Computed values

chalcopyrite ZnGeAs2 (I-42d) by DFT (LDA) => mean atomic volume 22.4 A^3/atom; vs experimental value: volume 22.40 Å³/atom (diffraction)
MgHgS2 (P-4m2) by DFT-PBEsol => mean atomic volume 23.9 A^3/atom
Sr2Ca4P3At3 (C2/m) by DFT-r2SCAN => mean atomic volume 32.7 A^3/atom
ScAl2N3 (I-4m2), uniaxial strain ε = +2% along [001] by WC => mean atomic volume 11.8 A^3/atom
CuScTe2 (R3m) by DFT-PBEsol => mean atomic volume 28.9 A^3/atom
ScZnAlO4 (R3m), uniaxial strain ε = +1.2% along [0001] by rigid-ion Morse (force field) => mean atomic volume 10.7 A^3/atom
CuSnBi (F-43m) by DFT-PBEsol => mean atomic volume 23.7 A^3/atom
CuTlTe2 (I-42d), -1.5% biaxial strain in the (001) plane by DFT (LDA) => mean atomic volume 29.9 A^3/atom
BaS2 (barium disulfide) (Immm), (010) plane strained biaxially by +1.2% by DFT-HSE06 => mean atomic volume 30.9 A^3/atom; vs experimental value: unstrained BaS2 (C2/c): volume 29.04 Å³/atom (diffraction)
TaP (tantalum phosphide) (Pnma) by DFT-PBEsol => mean atomic volume 15.7 A^3/atom
ScGe2 (Cmcm), +1% biaxial strain in the (001) plane by r2SCAN+D3(BJ) => mean atomic volume 18.3 A^3/atom
SrAl4S7 (C2/c) by DFT-PBEsol => mean atomic volume 23.9 A^3/atom
GeSi2 (I4_1/amd), at 1 GPa by Tersoff (force field) => mean atomic volume 20.6 A^3/atom
V3N (P6322) by DFT-HSE06 => mean atomic volume 11.2 A^3/atom
Li3YSc2S3Te3 (P31m) by DFT-r2SCAN => mean atomic volume 24.8 A^3/atom
LiNbIrTl (F-43m) by BLYP => mean atomic volume 17.4 A^3/atom
NaI2 (C2/m) by vdW-DF2 => mean atomic volume 41.5 A^3/atom
CsAuF6 (R-3m) by DFT-r2SCAN => mean atomic volume 18.6 A^3/atom
Ti5Cd (P2/m) by PET-OMat-S (machine-learned potential) => mean atomic volume 17.9 A^3/atom
tetragonal scheelite bismuth vanadate by MACE-MPA-0 (machine-learned potential) => mean atomic volume 13.1 A^3/atom; vs experimental value: BiVO4 (Pbcn): volume 13.44 Å³/atom (diffraction)
Ti2In (Cmcm) by DFT-HSE06 => mean atomic volume 18.3 A^3/atom
Ta5Sn (Cmmm) by DFT-r2SCAN => mean atomic volume 18.4 A^3/atom
Li2AgPSe4 (I-42m) by DFT-PBEsol => mean atomic volume 22.6 A^3/atom
Mo2IrRh (Cmmm) by MS-PBEl => mean atomic volume 14.5 A^3/atom
Pb2SiC (P3m1) by DFT-PBEsol => mean atomic volume 20.8 A^3/atom
WMoS4 (P-6m2), (0001) plane strained biaxially by +1.5% by r2SCAN+D3(BJ) => mean atomic volume 18.4 A^3/atom
Ti4N4At3Br (Fmm2) by HSE06+D3(BJ) => mean atomic volume 20.0 A^3/atom
AlB4N5 (I-4), at 6 GPa by DFT-r2SCAN => mean atomic volume 6.6 A^3/atom
BaSnTe2 (R-3m) by DFT-HSE06 => mean atomic volume 38.0 A^3/atom
Sc2C3N6 (R-3c) by MS-PBEl => mean atomic volume 14.0 A^3/atom
TaRuNi4 (F-43m) by DFT-PBEsol => mean atomic volume 11.8 A^3/atom
Ta3W2Ru (P3m1) by MS0 => mean atomic volume 16.1 A^3/atom